Simulation summary

sellaite (magnesium difluoride), starting from the rutile prototype | DFT (LDA) | volume: 10.4 Å³ per atom; vs experiment: volume 10.73 Å³/atom (diffraction)
Ru9Rh (space group P-6m2), -2% biaxial strain in the (0001) plane | DFT (PBEsol) | volume: 12.9 Å³ per atom
monoclinic Ag3SnP7 (space group P21/m, no. 11), (001) plane strained biaxially by +3% | PET-MAD-S 1.6 (machine-learned potential) | volume: 21.1 Å³ per atom; vs experiment: unstrained Ag3SnP7 (P21/m): volume 19.82 Å³/atom (diffraction)
orthorhombic TiSiCSn (space group Pmm2, no. 25) | DFT (PBEsol) | volume: 17.0 Å³ per atom
monoclinic Ni3Sn4 (space group C2/m, no. 12), (001) plane strained biaxially by +0.5% | PET-OMAD-S (machine-learned potential) | volume: 17.5 Å³ per atom; vs experiment: unstrained Ni3Sn4 (C2/m): volume 17.86 Å³/atom (diffraction)
tetragonal ordered Hf0.5Zr0.5O2 (space group P-4m2, no. 115) | PET-OMAD-S (machine-learned potential) | volume: 11.0 Å³ per atom
orthorhombic W2IrPt (space group Pmm2, no. 25) | PET-OMat-S (machine-learned potential) | volume: 15.3 Å³ per atom
tetragonal NaYBi6 (space group P4/mmm, no. 123) | DFT (LDA) | volume: 28.5 Å³ per atom
rhombohedral ordered Si0.5Ge0.25Sn0.25 (space group R3m, no. 160), (0001) plane strained biaxially by -3.6% | GFN1-xTB (tight binding) | volume: 23.5 Å³ per atom
tetragonal CoPd2Ni (space group P4/mmm, no. 123), (110) plane strained biaxially by +3% | DFT (PBE) | volume: 13.8 Å³ per atom
rhombohedral ZrTaC2 (space group R3m, no. 160) | PET-OMAD-S (machine-learned potential) | volume: 14.9 Å³ per atom
orthorhombic Ta2W2CN3 (space group Imm2, no. 44), +2.4% strain applied along the [100] axis | SevenNet-0 (machine-learned potential) | volume: 10.9 Å³ per atom
A15 Nb3Os (space group Pm-3n), +1% uniaxial strain along [001] | SevenNet-l3i5 (machine-learned potential) | volume: 17.4 Å³ per atom; vs experiment: unstrained Nb3Os (Pm-3n): volume 16.79 Å³/atom (diffraction)
CuPt-ordered InSb0.5As0.5, (0001) plane strained biaxially by -1.2% | DFT (PBEsol) | volume: 30.9 Å³ per atom
orthorhombic zinc gallium telluride (space group Aem2, no. 39) | PET-OMat-S (machine-learned potential) | volume: 31.8 Å³ per atom
rhombohedral InGaO3 (space group R32, no. 155) | MACE-MPA-0 (machine-learned potential) | volume: 11.6 Å³ per atom; vs experiment: InGaO3 (P63/mmc): volume 11.42 Å³/atom (diffraction)
rhombohedral ordered Mg0.5Zn0.5O (space group R-3m, no. 166), (0001) plane strained biaxially by +0.75% | DFT (PBE) | volume: 10.0 Å³ per atom
rhombohedral Zr4WC5 (space group R-3m, no. 166), +1.5% strain applied along the [0001] axis | DFT (PBEsol) | volume: 12.2 Å³ per atom
Si3C2Ge (space group P3m1), at 10 GPa | GFN1-xTB (tight binding) | volume: 13.8 Å³ per atom
Ga2SeS (space group P-6m2), P-6m2 order with 0% unlike pairs | PET-OMAD-S+D3(BJ) (machine-learned potential) | volume: 21.5 Å³ per atom
rhombohedral CuAlSSe (space group R3m, no. 160) | PET-MAD-S 1.6 (machine-learned potential) | volume: 20.1 Å³ per atom
cubic ErNi4Au (space group F-43m, no. 216) | MACE-MPA-0 (machine-learned potential) | volume: 14.0 Å³ per atom
orthorhombic ordered Ti0.5Hf0.5Si (space group Pmmm, no. 47) | PET-MAD-S 1.6 (machine-learned potential) | volume: 16.0 Å³ per atom
WMoRu2Co4 (space group Amm2), +3% biaxial strain in the (001) plane | PET-OMat-S (machine-learned potential) | volume: 13.0 Å³ per atom